First-principles data

Within MACE-MPA-0+D3(BJ) (machine-learned potential), Ga2AlSbAs2 (No. 44) is found to have a frequency of the lowest Γ-point optical mode (negative values denote imaginary frequencies) of 62.73 1/cm.

A two-dimensional crystal of WSeTe was studied in LDA, where its frequency of the lowest Γ-point optical mode (negative values denote imaginary frequencies) equals 142.1 1/cm.

GeSi3 (No. 11) was studied in PBE, where its frequency of the lowest Γ-point optical mode (negative values denote imaginary frequencies) equals 71.65 1/cm.

SnWO5 (No. 107) was studied in CHGNet 0.3.0 (machine-learned potential), where its frequency of the lowest Γ-point optical mode (negative values denote imaginary frequencies) equals -89.98 1/cm.

Within PBE, MgPt2 (No. 227) (on the lattice of NaPt2) is found to have a frequency of the lowest Γ-point optical mode (negative values denote imaginary frequencies) of -37.07 1/cm.

Within PBE, Sc2GaN3 (No. 164) is found to have a frequency of the lowest Γ-point optical mode (negative values denote imaginary frequencies) of 108.9 1/cm, an average high-frequency dielectric constant of 9.707 and a static refractive index n(0) averaged over directions of 3.116.

Within PBE, GaZr (No. 187) (on the lattice of HfZr) is found to have a frequency of the lowest Γ-point optical mode (negative values denote imaginary frequencies) of 66.24 1/cm.

Ru3Co2Ni (No. 65) was studied in PET-OMat-S (machine-learned potential), where its frequency of the lowest Γ-point optical mode (negative values denote imaginary frequencies) equals 131.9 1/cm.

Within r2SCAN, fluorite-type LaH2 (Fm-3m) (remark: doubtful) is found to have a frequency of the lowest Γ-point optical mode (negative values denote imaginary frequencies) of 807.5 1/cm.

Within PBE, BaLaGaO4 (No. 107) (-1.5% uniaxial strain along [001]) is found to have a frequency of the lowest Γ-point optical mode (negative values denote imaginary frequencies) of 53.51 1/cm, an average high-frequency dielectric constant of 4.795, a static refractive index n(0) averaged over directions of 2.190 and a birefringence (n_e − n_o) of 0.079.

A two-dimensional crystal of cadmium(II) selenide (CdSe) was studied in PET-OMAD-S (machine-learned potential), where its frequency of the lowest Γ-point optical mode (negative values denote imaginary frequencies) equals 23.86 1/cm.

Within PBEsol, KIF2 (No. 166) is found to have a frequency of the lowest Γ-point optical mode (negative values denote imaginary frequencies) of -30.89 1/cm.

SrMgF4 (P4/mmm) was studied in PBE, where its frequency of the lowest Γ-point optical mode (negative values denote imaginary frequencies) equals -53.67 1/cm, its average high-frequency dielectric constant equals 2.218, its static refractive index n(0) averaged over directions equals 1.489 and its birefringence (n_e − n_o) equals 0.017.

Within PET-OMat-S (machine-learned potential), Ta2W3CN4 (P-6m2) is found to have a frequency of the lowest Γ-point optical mode (negative values denote imaginary frequencies) of 51.17 1/cm.

niobium iron antimonide half-Heusler was studied in PBEsol, where its frequency of the lowest Γ-point optical mode (negative values denote imaginary frequencies) equals 211.9 1/cm.

Within PBEsol, ZrTi3O8 (No. 3) (at 15 GPa) is found to have a frequency of the lowest Γ-point optical mode (negative values denote imaginary frequencies) of 81.26 1/cm.

Within PBEsol, zinc-blende cadmium monoxide (+0.75% biaxial strain in the (001) plane) is found to have a frequency of the lowest Γ-point optical mode (negative values denote imaginary frequencies) of 328.2 1/cm.

Within PET-OMAD-S (machine-learned potential), HfZr (No. 187) (-1.5% biaxial strain in the (0001) plane) is found to have a frequency of the lowest Γ-point optical mode (negative values denote imaginary frequencies) of 72.89 1/cm.

A two-dimensional crystal of gallium monotelluride (GaTe) (+1.5% biaxial strain in its plane) was studied in LDA, where its frequency of the lowest Γ-point optical mode (negative values denote imaginary frequencies) equals 44.91 1/cm.

Within PET-OMAD-S (machine-learned potential), HfTaC2 (P4/mmm) (at 5 GPa) is found to have a frequency of the lowest Γ-point optical mode (negative values denote imaginary frequencies) of 156.2 1/cm.

Al4PSb3 (No. 25) (+1% biaxial strain in the (001) plane) was studied in PBEsol, where its frequency of the lowest Γ-point optical mode (negative values denote imaginary frequencies) equals 57.95 1/cm.

antiperovskite Ca3SbN (+1% uniaxial strain along [110]) was studied in PBEsol, where its frequency of the lowest Γ-point optical mode (negative values denote imaginary frequencies) equals 102.7 1/cm.

Na2AgNbO4 (No. 187) was studied in MACE-MPA-0 (machine-learned potential), where its frequency of the lowest Γ-point optical mode (negative values denote imaginary frequencies) equals -93.55 1/cm.

Within PET-OMAD-S (machine-learned potential), B20 CoSi (P213) is found to have a frequency of the lowest Γ-point optical mode (negative values denote imaginary frequencies) of 184.7 1/cm.

wurtzite gallium(III) antimonide (No. 186) (-2% biaxial strain in the (10-10) plane) was studied in PBEsol, where its frequency of the lowest Γ-point optical mode (negative values denote imaginary frequencies) equals 31.00 1/cm.

Y5Si3Ge (No. 193) was studied in PET-MAD-S 1.6 (machine-learned potential), where its frequency of the lowest Γ-point optical mode (negative values denote imaginary frequencies) equals 64.42 1/cm.

MgHgNF (No. 156) was studied in PBE, where its frequency of the lowest Γ-point optical mode (negative values denote imaginary frequencies) equals 33.82 1/cm.

Within PBEsol, MgZnAsI (No. 156) is found to have a frequency of the lowest Γ-point optical mode (negative values denote imaginary frequencies) of 42.33 1/cm.

Within PBEsol, dilithium oxide (Li2O) (No. 225) (+1.2% biaxial strain in the (001) plane) is found to have a frequency of the lowest Γ-point optical mode (negative values denote imaginary frequencies) of 427.3 1/cm, an average high-frequency dielectric constant of 2.938, a static refractive index n(0) averaged over directions of 1.714 and a birefringence (n_e − n_o) of 0.000. In experiments on unstrained Li2O (Fm-3m), the electronic permittivity is 2.68 (infrared reflectivity). In experiments on unstrained Li2O (cubic, Fm-3m), the refractive index is 1.644 (at 589 nm, 298 K).

Within LDA, SnGe3 (No. 115) (-1% biaxial strain in the (100) plane) is found to have a frequency of the lowest Γ-point optical mode (negative values denote imaginary frequencies) of 62.60 1/cm.

Within rigid-ion Morse (force field), Ca2ZrTiO6 (P4/mmm) is found to have a frequency of the lowest Γ-point optical mode (negative values denote imaginary frequencies) of -36.33 1/cm.

LaScO3 (P-3m1) was studied in PBEsol, where its frequency of the lowest Γ-point optical mode (negative values denote imaginary frequencies) equals 77.89 1/cm, its average high-frequency dielectric constant equals 5.137, its static refractive index n(0) averaged over directions equals 2.267 and its birefringence (n_e − n_o) equals -0.051. Experimentally, LaScO3 (Pnma) has a refractive index of 2.11 (film, ellipsometry at 400 nm).